According to GGA-PBEsol, the C3 Ga3 Sc1(11-20) surface (P-6m2) (3.4 Å thick) has a density of states within about 0.2 eV of the Fermi level of 0.476 states/eV per atom.
According to GGA-PBE, the (10-10) surface of wurtzite CdTe (P63mc) (4.0 Å film) has a surface energy of 0.16 J/m2.
According to r²SCAN+D3(BJ), a 2D form of ε-indium monoselenide (3 layers thick) has an electron affinity of 4.53 eV. When InSe (layered, R3m) is measured, the electron affinity is 4.45 eV (few layers).
According to DFT-LDA, Al1 Ga1 O3 (R3c) has a volume of 8.9 Å³/atom.
At the r2SCAN meta-GGA level, S3 Se3 Sn2 Ti1 (P3m1) shows a density of states within about 0.4 eV of the Fermi level of 0.102 states/eV per atom.
At the GGA-PBEsol level, a Nb_{Ta} center in Si4 Ta1 Ti3 (Pmmm) (1 out of 4) shows a substitution energy of -0.25 eV.
At the GGA-PBEsol level, the (010) surface of HfZr2Ni3Al3 (Amm2) (17.7 Å film) shows a work function of 3.78 eV.
According to HSE06@PBE, the wurtzite gallium(III) arsenide(11-20) surface (P6_3mc) (4.0 Å thick) has an ionization potential of 5.88 eV. Experiment gives GaAs (F-43m) an ionisation energy of 5.5 eV (photoemission threshold).
According to r²SCAN+D3(BJ), TiOBr (Pmmn) has a volume of 17.8 Å³/atom. In the lab, it shows a volume of 18.77 Å³/atom (diffraction).
At the WC level, the Al3 As1 N1 P1(11-20) surface (P3m1) (3.7 Å thick) shows an ionization potential of 5.40 eV.
At the HSE06@PBE level, Ge1 Pt2 Si1 Zr2 (R3m) shows a calculated band gap of 1.44 eV.
At the DFT-LDA level, the Ga1 In1 S3(11-20) surface (R3c) (12.7 Å thick) shows an electron affinity of 5.32 eV.
At the LAK level, C substituting for N (next to 3 Ti and 3 Zr) in HfZrTiN3 (P3m1) (1 in 12) shows a density of states within about 0.4 eV of the Fermi level of 0.315 states/eV per atom.
At the rSCAN level, a neutral H_{i} center in magnesium germanium nitride (R-3m) (28-atom supercell, referenced to the pure elements) (remark: doubtful: it includes the strain energy of another functional's geometry) shows a formation energy of 2.73 eV.
At the GGA-PBEsol level, a thin film exposing the (010) face of ruthenium ditelluride (~13 Å thick, outermost Te replaced by S) shows an electron affinity of 4.79 eV.
At the r2SCAN meta-GGA level, Sn substituting for Sb (next to 1 Al and 3 Ga) in GaAl2Sb3 (P3m1) (1 in 12) shows a lattice constant a of 4.354 Å, a lattice constant c of 10.72 Å, a mean distance from the doped site to its 4 nearest neighbours of 2.646 Å and a change in volume per atom of 0.086 %.
According to GGA-PBEsol, the (100) surface of CoNiGeSi (P21) (4.6 Å film) has a density of states within about 0.2 eV of the Fermi level of 0.645 states/eV per atom.
At the GGA-PBEsol level, Ag1 Cu1 (P4/nmm) shows a volume of 14.0 Å³/atom.
At the DFT-LDA level, CaHfS3 (Pnma) (remark: doubtful: it includes the strain energy of another functional's geometry) shows a formation energy of -1.94 eV/atom.
At the HSE06@PBE level, the Rb1 Te1 Tl1(010) surface (Pnma) (5.1 Å thick) shows a calculated smallest direct gap of 1.950 eV.
At the SevenNet-l3i5 (machine-learned potential) level, the wurtzite gallium(III) nitride(10-10) surface (8.3 Å thick) shows a surface energy of 1.52 J/m2.
At the PET-OMat-S (machine-learned potential) level, Ge4 S1 Se1 Te2 (Pm) (remark: doubtful: it includes the strain energy of another functional's geometry) shows an energy of mixing from Ge4SSe3 and Ge4STe3 in the Pm structure of 19.37 meV/atom.
According to GGA-PBEsol, a neutral V_{Si} center in Se1 Si2 Sr5 (P4/mmm) (calculated in a cell of 32 atoms) has a mean outward shift of the defect site's first shell of neighbours of 0.219 Å and a largest shift of a host atom of 0.476 Å.
At the PET-MAD-S 1.6 (machine-learned potential) level, Ti2N (R-3m) shows a lowest optical phonon at the zone centre (negative if imaginary) of 234.5 cm⁻¹.
According to PW91, the CuPt-ordered In0.5Ga0.5Sb(11-20) surface (8.9 Å thick) has an ionization potential of 4.61 eV.
According to PBE+D3(BJ), Au substituting for Pd in PdS2 (Pbca) (1 in 8) (remark: doubtful) has a density of states within about 0.4 eV of the Fermi level of 0.310 states/eV per atom.
According to r2SCAN meta-GGA, C1 Hf2 N1 (R-3m) has a density of states within about 0.4 eV of the Fermi level of 0.197 states/eV per atom.
According to RPBE, Sb substituting for Se in Mg2HgS2Se (P3m1) (1 in 4) (remark: doubtful: the moment doesn't fit the electron count, so bands are partly filled on this k-mesh) has a net spin moment of the cell of 0.555 μB and a largest spin moment on one atom of 0.217 μB.
At the GGA-PBE level, LaLuS3 (P21/m) shows a lattice constant a of 6.886 Å, a lattice constant b of 4.254 Å, a lattice constant c of 8.483 Å, a density of 5.503 g/cm³, a mean distance to the nearest neighbour of 2.737 Å and a β of the conventional cell of 95.32 °.
According to r2SCAN meta-GGA, the C2 Ta1 Zr1(110) surface (P4/mmm) (9.2 Å thick) has a work function of 3.38 eV.
According to r2SCAN meta-GGA, the nickel(001) surface (Fm-3m) (15.8 Å thick) has a work function of 4.95 eV. When it is measured, the work function is 5.22 eV ((001) face).
At the r2SCAN meta-GGA level, the tantala(010) surface (Cmmm) (6.5 Å thick) shows an ionization potential of 5.87 eV.